Computed values

We ran HSE06 on a (001) slab of Pb2RuBiO6 (P2_1/c) (8.3 Å film) (remark: not the ground state) and found that its calculated VBM–CBM gap is 1.6 eV.
When a (010) slab of Sc2NiAs (Amm2) (5.5 Å film) is calculated with LDA, the calculated VBM–CBM gap is 0.0 eV.
We ran PBEsol on a slab model of the (100) surface of W5Mo4 (about 9 Å thick, with Ru for the outermost W) and found that its calculated VBM–CBM gap is 0.0 eV.
We ran r2SCAN on a (110) slab of Hf5Zn3 (P4/mmm) (11.3 Å film) and found that its calculated VBM–CBM gap is 0.0 eV.
When a (010) slab of ScNiGe (Pnma) (8.1 Å film) is calculated with SCAN+rVV10, the calculated VBM–CBM gap is 0.0 eV.
When a nanosheet of Bi2Te3 (R3m) (1 layer) is calculated with r2SCAN+D3(BJ), the calculated VBM–CBM gap is 1.2 eV. In experiments on Bi2Te3 (R-3m), the band gap is 0.1 eV (film, 2 layers, Scanning tunnelling spectroscopy).
When a (001) slab of SrCa2Ir (Cmcm) (4.6 Å film) is calculated with PBEsol, the calculated VBM–CBM gap is 0.0 eV.
When GeP2 (Pa-3) is calculated with PBEsol+D3(BJ), the calculated VBM–CBM gap is 0.0 eV.
When a (100) slab of In2Ga3Sb5 (I-4m2) (6.7 Å film) is calculated with r2SCAN+rVV10, the calculated VBM–CBM gap is 0.2 eV. Measurements on bulk Ga0.6In0.4Sb (alloy, F-43m) find a band gap of 0.4 eV (polycrystal, 300 K, electrical and optical).
When a (100) slab of Ti5In2Sb (I4/mmm) (10.4 Å film) is calculated with HSE06, the calculated VBM–CBM gap is 0.0 eV.
When a (110) slab of LaHS2 (P2_1/m) (10.1 Å film) is calculated with HSE06, the calculated VBM–CBM gap is 3.4 eV.
When a (110) slab of Ti3TaNb (C2/m) (12.8 Å film) is calculated with HSE06, the calculated VBM–CBM gap is 0.0 eV.
We ran WC on the (11-20) surface of HfPo (P63/mmc) (5.6 Å film) and found that its calculated VBM–CBM gap is 0.0 eV.
We ran r2SCAN+rVV10 on a (11-20) slab of Cd2ZnSe3 (P3m1) (6.3 Å film) and found that its calculated VBM–CBM gap is 2.0 eV. Measurements on bulk Cd2ZnSe3 (alloy, P63mc) find a band gap of 1.99 eV (295 K, photoluminescence).
We ran HSE06 on ZrO2 (C2/m) and found that its calculated VBM–CBM gap is 5.7 eV. As measured, ZrO2 (phase not stated) has a band gap of 5.7 eV (approximate).
We ran r2SCAN on a (11-20) slab of LaZrNi2Ge2 (P-3m1) (6.3 Å film) and found that its calculated VBM–CBM gap is 0.0 eV.